Calculated properties

Q: What does MGGAC give for monoclinic BaTeSe₂ (001) [C2/c] (14.4 Å thick layer)?
A: The CBM depth below vacuum is 4.2 eV.

Task: estimate the HSE06 result for tetragonal Cs₂PbF₂Cl₂ (100) [I4/mmm] (12.2 Å thick layer).
Answer: CBM depth below vacuum 1.1 eV

Task: estimate the HISS+SOC result for monoclinic ordered In₀.₄Ga₀.₆P₀.₈As₀.₂ (010) [Cm] (4.0 Å thick layer).
Answer: CBM depth below vacuum 3.4 eV

Q: What does HSE06+D3 give for a two-dimensional structure of rhombohedral NbPo₂H [R3m] (N = 2 layers)?
A: The CBM depth below vacuum is 3.3 eV.

Q: What does HSE06+D3 give for a two-dimensional structure of monoclinic ordered Hf₀.₄Zr₀.₆S₁.₄Se₀.₆ [Cm] (N = 2 layers)?
A: The CBM depth below vacuum is 5.0 eV.

Q: What does HSE06+D3 give for a two-dimensional structure of hexagonal ordered In₀.₅Ga₀.₅Se₀.₅Te₀.₅ [P6₃mc] (layer number N = 1) (remark: doubtful)?
A: The CBM depth below vacuum is 3.9 eV.

Task: estimate the HSE06+D3(BJ) result for a two-dimensional structure of tetragonal ordered AuBr₀.₅I₀.₅ [P4₂cm] (N = 2 layers) (remark: doubtful).
Answer: CBM depth below vacuum 2.7 eV

Q: What does GGA-PBEsol give for tetragonal K₂CdSnS₄ (001) [I4̄2m] (6.7 Å thick layer)?
A: The CBM depth below vacuum is 5.6 eV.

Q: What does HISS give for tetragonal ReCr₂O₆ (100) [P4₂/mnm] (9.0 Å thick layer) (remark: doubtful: the cells may be in different spin or electronic states, so their differences needn't come from the stated change)?
A: The CBM depth below vacuum is 6.3 eV.

Q: What does PBEsol+D3 give for monoclinic LaBiO₂Se (010) [P2₁/m] (6.1 Å thick layer)?
A: The CBM depth below vacuum is 2.1 eV.

Q: What does HSE06 give for trigonal ordered Rb₀.₅K₀.₅ZnP (112̄0) [P3̄m1] (6.1 Å thick layer)?
A: The CBM depth below vacuum is 2.4 eV.

Q: What does r²SCAN give for monoclinic K₃LaF₆ (010) [C2/m] (6.7 Å thick layer)?
A: The CBM depth below vacuum is 1.1 eV.

Q: What does r²SCAN+rVV10 give for monoclinic Hf₃N₄ (001) [C2/m] (5.4 Å thick layer)?
A: The CBM depth below vacuum is 3.0 eV.

Task: estimate the HSE06 result for the (010) surface of LiNd2O3H [Immm] (5.5 Å film).
Answer: CBM depth below vacuum 1.9 eV

Q: What does GGA-PBEsol give for monoclinic Ba₂SbSnP (010) [P2₁/m] (6.9 Å thick layer)?
A: The CBM depth below vacuum is 2.6 eV.

Task: estimate the r²SCAN result for the (100) surface of Cd2Zn3S4Se [Imm2] (5.9 Å film).
Answer: CBM depth below vacuum 3.8 eV

Q: What does HISS give for a two-dimensional structure of hexagonal GeS [P6₃mc] (N = 3 layers) (remark: doubtful)?
A: The CBM depth below vacuum is 6.3 eV.
In the lab, GeS (Pnma) shows an electron affinity of 4.11 eV (photoemission ionisation energy minus band gap).

Q: What does HSE06 give for CaIrO3-type MgSiO₃ (110) (7.7 Å thick layer)?
A: The CBM depth below vacuum is 2.5 eV.

Task: estimate the MS0 result for a two-dimensional structure of triclinic ordered ReS₀.₅Se₁.₅ [P1̄] (N = 2 layers).
Answer: CBM depth below vacuum 4.0 eV

Task: estimate the GGA-PBEsol result for the (001) surface of CsInBr3 [P-1] (8.7 Å film).
Answer: CBM depth below vacuum 3.0 eV

Q: What does r²SCAN give for the (10-10) surface of Rb2LiTiCl6 [P-3m1] (18.1 Å film)?
A: The CBM depth below vacuum is 3.4 eV.

Q: What does HSE06+D3(BJ) give for a two-dimensional structure of monoclinic CuSe₂Cl [P2₁/c] (layer number N = 1)?
A: The CBM depth below vacuum is 4.5 eV.

Task: estimate the GGA-PBEsol result for a two-dimensional structure of In₂Te₃.
Answer: CBM depth below vacuum 4.4 eV

Q: What does MS1 give for orthorhombic LaAuS₂ (001) [Pmma] (17.3 Å thick layer)?
A: The CBM depth below vacuum is 3.7 eV.

Task: estimate the r²SCAN+rVV10 result for a two-dimensional structure of monoclinic ordered W₀.₅Mo₀.₅STe [Pm] (layer number N = 1).
Answer: CBM depth below vacuum 3.8 eV

Q: What does TASK give for a two-dimensional structure of monoclinic SnSe₅ [C2/m] (layer number N = 1)?
A: The CBM depth below vacuum is 4.8 eV.

Task: estimate the HSE06 result for a slab cut parallel to the (112̄0) plane of SrAlSiH (slab thickness of about 8 Å).
Answer: CBM depth below vacuum 3.3 eV

Q: What does HSE06 give for monoclinic InSeO₃F (100) [P2₁/m] (8.4 Å thick layer)?
A: The CBM depth below vacuum is 4.4 eV.

Task: estimate the r²SCAN result for rhombohedral AuAlS₂ (112̄0) [R3̄m] (12.3 Å thick layer).
Answer: CBM depth below vacuum 3.9 eV

Task: estimate the SCAN+rVV10 result for orthorhombic Ba₂MgAs₂ (100) [Cmc2₁] (4.5 Å thick layer).
Answer: CBM depth below vacuum 1.3 eV

Q: What does HSE06 give for monoclinic Mg₂ZnTe₃ (010) [Cc] (20.1 Å thick layer)?
A: The CBM depth below vacuum is 3.2 eV.

Q: What does r²SCAN give for the (010) surface of Rb2PdO2 [Cmc21] (5.6 Å film)?
A: The CBM depth below vacuum is 0.4 eV.